| crystal | symmetry | system | method | remark | result | measured |
|---|---|---|---|---|---|---|
| Ga4Al4N7As | Cm | substitutional mercury on the aluminum site (Hg_Al) (site 3 of 4), x_Hg = 25% | r2SCAN | - | unit cell dimension a 24.69 Å; b-axis lattice constant 3.189 Å; unit-cell parameter c 5.813 Å; mean dopant–neighbour distance over the 3 closest atoms 2.286 Å; relative change in volume per atom 13.46 % | - |
| In5GaP3Sb3 | P3m1 | - | r2SCAN | - | unit cell dimension a 4.351 Å; unit-cell parameter c 21.44 Å | - |
| MoIr2 | Pnma | substitutional silver on the iridium site (Ag_Ir) (site 2 of 2), 1/16 substitution | r2SCAN | - | unit cell dimension a 4.782 Å; b-axis lattice constant 4.401 Å; unit-cell parameter c 8.335 Å; mean dopant–neighbour distance over the 12 closest atoms 2.772 Å; relative change in volume per atom 0.618 % | - |
| Ti2CuAl | P3m1 | substitutional zinc on the aluminum site (Zn_Al) (next to 6 Al, 3 Cu and 3 Ti), 1/8 substitution | r2SCAN | - | unit cell dimension a 2.835 Å; unit-cell parameter c 17.69 Å; mean dopant–neighbour distance over the 12 closest atoms 2.771 Å; relative change in volume per atom -0.224 % | - |
| La5Ga2 | C2/c | substitutional cadmium on the gallium site (Cd_Ga), 1/8 substitution | r2SCAN | doubtful: the cells may differ in a second way, such as a distortion that only some of them made, so their differences needn't come from the stated change | unit cell dimension a 10.63 Å; b-axis lattice constant 15.46 Å; unit-cell parameter c 6.833 Å | - |
| ordered Zr0.5Ti0.5PtSi | P-4m2 | - | HSE06 | - | unit cell dimension a 4.222 Å; unit-cell parameter c 5.975 Å | - |
| GdCuOSe | P4/nmm | - | PBEsol | - | unit cell dimension a 3.876 Å; unit-cell parameter c 8.570 Å; mass per unit volume 8.145 g/cm3; mean nearest-neighbour distance 2.366 Å; minimum nearest-neighbour distance 2.256 Å | a = 3.919, c = 8.723 Å (powder X-ray diffraction) |
| InTe-II | - | - | r2SCAN | - | unit cell dimension a 6.229 Å | a = 6.16 Å (NaCl type, made at high pressure and temperature) |
| c-Zr3N4 | - | substitutional lead on the zirconium site (Pb_Zr), 1/12 substitution | r2SCAN | - | unit cell dimension a 6.827 Å; mean dopant–neighbour distance over the 8 closest atoms 2.444 Å; relative change in volume per atom 2.227 % | - |
| K2Cu3Ge5O14 | P-1 | substitutional indium on the germanium site (In_Ge) (site 3 of 3), 1/5 substitution | r2SCAN | - | unit cell dimension a 6.237 Å; b-axis lattice constant 7.277 Å; unit-cell parameter c 7.915 Å; mean dopant–neighbour distance over the 4 closest atoms 2.027 Å; relative change in volume per atom 2.193 % | - |
| InGaZnO4 | R3m | substitutional mercury on the indium site (Hg_In), 1/4 substitution | r2SCAN | - | unit cell dimension a 3.325 Å; unit-cell parameter c 25.83 Å; mean dopant–neighbour distance over the 6 closest atoms 2.291 Å; relative change in volume per atom 1.122 % | - |
| Ba5Sr2Ca5 | C2/m | - | r2SCAN | - | unit cell dimension a 14.25 Å; b-axis lattice constant 6.723 Å; unit-cell parameter c 14.13 Å | - |
| LaTiP2O8 | C2 | - | r2SCAN | - | unit cell dimension a 8.014 Å; b-axis lattice constant 5.269 Å; unit-cell parameter c 7.332 Å | - |
| ordered In0.75Al0.25As | R-3m | - | r2SCAN | - | unit cell dimension a 3.952 Å; unit-cell parameter c 38.63 Å | - |
| Y3MnAl3Si2 | P-62m | - | PBEsol | not the ground state | unit cell dimension a 6.824 Å; unit-cell parameter c 4.171 Å; mass per unit volume 4.529 g/cm3; mean nearest-neighbour distance 2.705 Å; mean Si–neighbor distance (9 nearest neighbors) 2.844 Å | - |
| MnRu4FeGa2 | P4/mmm | - | r2SCAN | - | unit cell dimension a 4.210 Å; unit-cell parameter c 5.957 Å | - |
| GaAl2B2N5 | Imm2 | - | HSE06 | - | unit cell dimension a 2.865 Å; b-axis lattice constant 14.24 Å; unit-cell parameter c 4.199 Å; mass per unit volume 4.176 g/cm3; mean nearest-neighbour distance 1.687 Å; minimum nearest-neighbour distance 1.575 Å | - |
| NbIrNiZn | I-4m2 | substitutional lithium on the nickel site (Li_Ni), 1/8 substitution | r2SCAN | - | unit cell dimension a 3.935 Å; unit-cell parameter c 7.223 Å; mean dopant–neighbour distance over the 12 closest atoms 2.724 Å; relative change in volume per atom 0.504 % | - |
| YScAl2N4 | R3m | substitutional zirconium on the yttrium site (Zr_Y), 1/4 substitution | r2SCAN | - | unit cell dimension a 3.091 Å; unit-cell parameter c 30.33 Å; mean dopant–neighbour distance over the 6 closest atoms 2.254 Å; relative change in volume per atom -1.407 % | - |
| ordered Sn0.4375Ge0.4375Si0.125 | P3m1 | substitutional gallium on the germanium site (Ga_Ge) (site 3 of 7), 1/21 substitution | r2SCAN | - | unit cell dimension a 4.261 Å; unit-cell parameter c 28.08 Å; mean dopant–neighbour distance over the 4 closest atoms 2.603 Å; relative change in volume per atom -0.020 % | - |
| LaZn2Al2 | I4/mmm | - | r2SCAN | - | unit cell dimension a 4.246 Å; unit-cell parameter c 10.96 Å | a = 4.292, c = 11.015 Å (diffraction) |
| TiNi7 | Fm-3m | - | r2SCAN | - | unit cell dimension a 7.058 Å | - |
| Ca3Ag3As2Sb | P31m | Zn substituting for Ag, 1 in 18 | r2SCAN | - | unit cell dimension a 7.325 Å; unit-cell parameter c 4.355 Å; mean dopant–neighbour distance over the 12 closest atoms 3.174 Å; relative change in volume per atom 0.070 % | - |
| Zr3NiCu2Al3 | P-62m | - | r2SCAN | - | unit cell dimension a 6.518 Å; unit-cell parameter c 3.977 Å; mass per unit volume 6.133 g/cm3; mean nearest-neighbour distance 2.570 Å; mean Cu–neighbor distance (9 nearest neighbors) 2.708 Å | - |